Computed values

Crystal	Space group	Functional	Result	measured
Ca4Mg3H14	P-62m	DFT (r2SCAN)	bulk over shear modulus 1.43; longitudinal sound speed 7.34 km/s; transverse sound speed 4.42 km/s; mean sound speed 4.88 km/s; Debye temperature 656 K; minimum lattice thermal conductivity 1.8 W/(m K)	-
AlC3NH8Cl2	P-1	r2SCAN+rVV10	theoretical band gap 6.04 eV	-
C10H18MgN12O6	P-1	r2SCAN+rVV10	volume 8.9 Å³ per atom	volume = 9.93 Å³/atom (100 K, diffraction)
ZrNbHgC	P-3m1	DFT (r2SCAN)	states at the Fermi level per eV per atom of its element (Zr 4d) 0.66; states at the Fermi level per eV per atom of its element (Nb 4d) 0.40; states at the Fermi level per eV per atom of its element (Hg 5d) 0.028; states at the Fermi level per eV per atom of its element (C 2p) 0.082	-
CoCuSb	P4/nmm	DFT (r2SCAN)	volume 15.6 Å³ per atom	-
RbFeInCl6	C2	hybrid DFT (HSE06)	theoretical least direct gap 3.55 eV	-
PtAsSe	P2_13	DFT (r2SCAN)	plasma frequency 3.98 eV; rms Fermi velocity 4.64 ×10⁵ m/s; resistivity times mean free path 15.4 ×10⁻¹⁶ Ω m²	-
BiCrNbO6	Cmm2	r2SCAN+U	elastic constant (C11) 401 GPa; elastic constant (C12) 14.6 GPa; elastic constant (C13) 143 GPa; elastic constant (C22) 372 GPa; elastic constant (C23) 112 GPa; elastic constant (C33) 383 GPa	-
Ba4InReO8	Cmmm	DFT (r2SCAN)	nearest neighbours (Re–O) 1.97 Å; nearest neighbours (In–O) 2.13 Å; nearest neighbours (Ba–O) 2.58 Å	-
LaNiF7	P21/c	r2SCAN+U	volume 14.1 Å³ per atom	-
DyVB4	Pbam	DFT (r2SCAN)	interband ε2 (0.5 eV) 38; interband ε2 (0.75 eV) 29; interband ε2 (1 eV) 28; interband ε2 (1.25 eV) 24; interband ε2 (1.5 eV) 20; interband ε2 (2 eV) 17	-
HgRuBr2F4	C2/m	r2SCAN+rVV10 shifted to the HSE06 gap	refractive index at 589 nm (along b) 1.95; refractive index at 589 nm (along c) 2.14; refractive index at 589 nm (perpendicular to the bc plane) 2.48	-